Computed values

1. Ge3Si3N8 in Imm2, +2% biaxial strain in the (001) plane: DFT-PBEsol mean atomic volume 9.5 Å³ per atom
2. V3Al2B in P4_132, no. 213: DFT-PBE mean atomic volume 12.9 Å³ per atom
3. Sc3InN4 in Pmmm, no. 47: DFT-PBEsol mean atomic volume 11.6 Å³ per atom
4. TiCuAl2 in R3m: DFT-PBE mean atomic volume 15.4 Å³ per atom
5. B1 InN: DFT-PBE mean atomic volume 13.1 Å³ per atom [experiment: InN (P63mc): volume 15.39 Å³/atom (diffraction)]
6. InTe in P-6m2, no. 187: MACE-MPA-0+D3(BJ) (machine-learned potential) mean atomic volume 35.2 Å³ per atom [experiment: InTe (Fm-3m): volume 29.22 Å³/atom (diffraction)]
7. ZrTiC2 in P4/mmm: DFT (LDA) mean atomic volume 11.1 Å³ per atom
8. HgCd2S2Se in P3m1, -0.8% biaxial strain in the (0001) plane: Stillinger-Weber (force field) mean atomic volume 25.6 Å³ per atom
9. fluorite-type CoSi2, +1.6% (110) biaxial strain: DFT-PBEsol mean atomic volume 12.8 Å³ per atom [experiment: unstrained CoSi2 (Fm-3m): volume 12.87 Å³/atom (diffraction)]
10. TiSi in Cmmm, no. 65, +3% (001) biaxial strain: LAK mean atomic volume 15.3 Å³ per atom
11. Bi2O2Te in I4/mmm, no. 139: PET-OMat-S (machine-learned potential) mean atomic volume 20.8 Å³ per atom
12. In2Ga2PAs2Sb in Pmm2, no. 25, uniaxial strain ε = +0.8% along [001]: PET-OMat-S (machine-learned potential) mean atomic volume 27.4 Å³ per atom
13. empressite (AgTe): DFT-PBE mean atomic volume 27.3 Å³ per atom [experiment: volume 25.74 Å³/atom (diffraction)]
14. Ge2SbTe2I3 in Cmcm, no. 63: rev-vdW-DF2 mean atomic volume 32.5 Å³ per atom
15. BaSrHf2O6 in Pmm2, no. 25, under 3 GPa pressure: PET-MAD-S 1.6 (machine-learned potential) mean atomic volume 14.0 Å³ per atom
16. In2GaScTe6 in P-6m2, no. 187: DFT-PBEsol mean atomic volume 32.2 Å³ per atom
17. Cd2SeTe in Pmn2_1, no. 31: Stillinger-Weber (force field) mean atomic volume 30.7 Å³ per atom
18. TiWN2 in R-3m, no. 166: DFT-PBEsol mean atomic volume 9.6 Å³ per atom
19. Co3Pd2Ni2 in R3m, -0.8% biaxial strain in the (0001) plane: EAM (force field) mean atomic volume 12.2 Å³ per atom
20. Ca3CoO4F in I4/mcm, no. 140: PBE+U mean atomic volume 12.8 Å³ per atom
21. nevskite (BiSe) in P-3m1, no. 164: r2SCAN+D3(BJ) mean atomic volume 30.0 Å³ per atom [experiment: BiSe (Fm-3m): volume 26.87 Å³/atom (diffraction)]
22. CoPt2Ni in Cmmm, no. 65: PET-OMat-S (machine-learned potential) mean atomic volume 13.4 Å³ per atom
23. NaCu3Ru2S6 in C2/m, no. 12: PET-OMat-S (machine-learned potential) mean atomic volume 19.9 Å³ per atom
24. In4S3Te3 in C2/m, no. 12: PBE+D3(BJ) mean atomic volume 27.0 Å³ per atom
25. 3R-WS2 in R3m, no. 160, under 4.5 GPa pressure: MACE-MPA-0+D3(BJ) (machine-learned potential) mean atomic volume 16.5 Å³ per atom [experiment: WS2 (R3m) at ambient pressure: volume 17.74 Å³/atom (diffraction)]
26. B11 TiAg in P4/nmm, no. 129, uniaxial strain ε = +1.5% along [100]: DFT (LDA) mean atomic volume 16.1 Å³ per atom [experiment: unstrained TiAg (P4/mmm): volume 17.17 Å³/atom (diffraction)]
27. Cd2SSe in P3m1, no. 156: PET-MAD-S 1.6 (machine-learned potential) mean atomic volume 27.0 Å³ per atom
28. AgCuO in Cmme, no. 67: DFT-PBEsol mean atomic volume 14.6 Å³ per atom
29. Ta2O5 in Pmm2, no. 25, uniaxial strain ε = -0.8% along [010]: DFT-PBE mean atomic volume 12.7 Å³ per atom [experiment: unstrained Ta2O5 (Pmmm): volume 12.73 Å³/atom (diffraction)]
30. CSi5 in Amm2: DFT (r2SCAN) mean atomic volume 16.7 Å³ per atom
31. K6ZnSe4 in P6_3mc, no. 186, -1.5% (0001) biaxial strain: DFT (r2SCAN) mean atomic volume 31.8 Å³ per atom
32. NbTi3O8 in C2/m, no. 12, -2.4% (100) biaxial strain: GFN1-xTB (tight binding) mean atomic volume 9.2 Å³ per atom